DFT results

orthorhombic silver(I) sulfate / PBE+D3 / reciprocal of the direction-averaged inverse hole effective mass: 1.242 m₀
Ag3BS3 (R-3c, No. 167) / SevenNet-0 (machine-learned potential) (remark: doubtful: it relaxed to a cell whose proportions differ from the given one's by over 8%) / enthalpy of formation: -0.2 eV/atom
TiWAl (Fmm2, No. 42), uniaxially strained by -2.4% along [010] / DFT (PBE) / cell volume per atom: 16 Å^3/atom
WRe (Cmmm, No. 65) / DFT (r2SCAN) / lowest ω_opt(Γ) (< 0 if imaginary): 99.67 cm-1
Hf2S2SeTe, sheet, +1.2% biaxial strain in its plane / DFT (PBEsol) / vacuum work function: 4.9 eV
MoMnB8 (P2/m, No. 10) / DFT (PBE) / cell volume per atom: 8 Å^3/atom
Sr3ZrOsO7 (I4mm) / r2SCAN+rVV10 (remark: doubtful) / highest spin moment of any atom: 0.957 μ_B
TiNbC2 (P4/mmm, No. 123) / DFT (PBE) / K_0: 280 GPa
ScGaAl2N4 (Cm, No. 8) / hybrid DFT (HSE06) / calculated minimum direct band gap: 4.561 eV
GaAl3O6 (R-3), R-3 order with 12% unlike pairs / DFT (PBEsol) / crystal density: 4.620 g/cm3 / mean NN distance: 1.870 angstrom / length of lattice vector a: 4.832 angstrom / c-axis lattice parameter: 26.30 angstrom
wurtzite boron nitride / GW (G0W0 from PBE) / calculated band gap: 6.7 eV [experiment: BN (hexagonal, P63/mmc): band gap 6.4 eV (approximate)]
GeBi4Te7 (P-3m1, No. 164), (0001) in-plane biaxial strain of +3% / DFT (LDA) / calculated band gap: 0.2 eV [experiment: unstrained GeBi4Te7 (P-3m1): band gap 0.22 eV (0 K, intrinsic conductivity against temperature)]
WMoSe4 (Pmma), +1% biaxial strain in the (001) plane, other dimensions held / PBE+D3(BJ) / mean NN distance: 2.530 angstrom / minimum first-shell distance around Mo: 2.533 angstrom / distance from Mo to its farthest first-shell neighbor: 2.535 angstrom
CaSnSe2 (R-3m, No. 166), (11-20) biaxial strain, ε_∥ = +2.25%, ε_⊥ = 0 / DFT (PBE) / electron effective mass m*: 0.20 m₀
SiO2 (P6222), -3% biaxial strain in the (10-10) plane / MACE-MPA-0 (machine-learned potential) / cell volume per atom: 14 Å^3/atom [experiment: unstrained SiO2 (P6222): volume 13.23 Å³/atom (diffraction)]
K2TaBiO6 (Fm-3m, No. 225), in the unit cell of K2TaNbO6 / HSE06@PBE / calculated minimum direct band gap: 3.217 eV